First-principles data

r2SCAN+rVV10 predicts that a 2D sheet of hexagonal GeS (germanium monosulfide) (space group P6_3mc) (3L) (remark: doubtful) has a CBM depth below vacuum of 5.28 eV. Experimentally, GeS (Pnma) has an electron affinity of 4.11 eV (photoemission ionisation energy minus band gap).